Simulation summary

Formula  Space group  System  experiment  Functional  Remark  Volume [A^3/atom]
Mg1 S3 Se1 Zn3  Cm  -  -  N12  -  20.7
Al4 Cu1 Pt2  C2/m  -  -  HSEsol  -  14.2
SmAsO4  I41/a  -  -  DFT (r2SCAN)  -  12.4
BaMoWO6  P-31c  -  -  DFT (r2SCAN)  -  15.5
F (fluorine)  I4/m  at p = 2 GPa  -  rev-vdW-DF2  -  13.1
Li1 O6 Pb2 Ti1  R3  under uniaxial strain of -1.5% in the [1-100] direction  -  SevenNet-0 (machine-learned potential)  -  12.9
ordered Mo0.5W0.5Cr5  P-1  -  -  PET-OMat-S (machine-learned potential)  -  12.4
BaNb2O6 (barium metaniobate)  Pmma  +2.4% (001) biaxial strain  unstrained BaNb2O6 (P21/c): volume 13.86 Å³/atom (diffraction)  DFT-PBEsol  -  14.4
Cu3 Ir1 Sc4  I4/mmm  50% unlike-species pairs, I4/mmm ordering  -  DFT-PBEsol  -  16.5
ordered Si2.5Sn1.5C  Cm  at p = 10 GPa  -  MACE-MPA-0 (machine-learned potential)  -  17.0
GdCo2Ge2  I4/mmm  -  -  hybrid DFT (HSE06)  not the ground state; doubtful: the cells may be in different spin or electronic states, so their differences needn't come from the stated change  16.3
ordered Ta0.5Nb0.5C  P-6m2  at p = 5 GPa  -  PET-OMAD-S (machine-learned potential)  -  10.7
Ag2ReCl6  Fm-3m  -  Ag2ReCl6 (R-3): volume 23.19 Å³/atom (293 K, diffraction)  SCAN  -  23.0
Gd2 In1 Pd6  P-3m1  under uniaxial strain of +1.5% in the [0001] direction  -  hybrid DFT (HSE06)  -  19.2
Co3 Mn2 Ni2 Pt1  Pmm2  -  -  MACE-MPA-0 (machine-learned potential)  -  12.2
rutile stannic oxide  P4_2/mnm  -0.75% (100) biaxial strain  unstrained SnO2 (P42/mnm): volume 11.91 Å³/atom (diffraction)  DFT-PBEsol  -  12.1
Na4 O5 W1  I4  -  -  hybrid DFT (HSE06)  -  12.8
Ag2 Pb2 Y1  I4/mmm  -  -  DFT (r2SCAN)  -  25.3
Ba1 Nb1 S3  Pm-3m  +1.5% (001) biaxial strain  -  DFT-PBEsol  -  22.9
Al6 Mo2 Nb1 Pt2  Cm  -  -  DFT (r2SCAN)  -  15.4
Ba3 O12 Sr1 Ti4  Amm2  -  -  DFT (r2SCAN)  -  12.7
C1 Ga1 Sc2 Y1  P4/mmm  -  -  DFT (r2SCAN)  -  19.5
Ga4 Nb3  Immm  -  -  rMS-RPBEl  -  16.4
AlScPt2Ga2  P-3m1  -  -  DFT-PBEsol  -  15.9
Mo3Au2  I4/mmm  -  -  r2SCAN+SOC  -  16.3
C4 N5 S3  P-1  -  volume 14.26 Å³/atom (293 K, diffraction)  HSE06+D3(BJ)  -  13.5
GeSe2 (germanium diselenide)  I-42d  +1.6% (001) biaxial strain  -  rVV10  doubtful: it relaxed to a cell whose proportions differ from the given one's by over 8%  28.1
C4 Hf1 Si2 W1  P3m1  20% unlike-species pairs, P3m1 ordering  -  DFT (r2SCAN)  -  12.3
Ag1 Ga1 Mg2 Se1 Te3  Cm  50% unlike-species pairs, Cm ordering  -  DFT (r2SCAN)  -  30.5
Ge2 Ni1 Pt1 Ti2  R3m  -  -  MACE-MPA-0 (machine-learned potential)  -  16.7
MnFe2Sn3  Cmmm  -  -  DFT-PBEsol  -  17.3
Be1 Cd3 Se6 Sn2  P3m1  -  -  DFT (r2SCAN)  -  29.3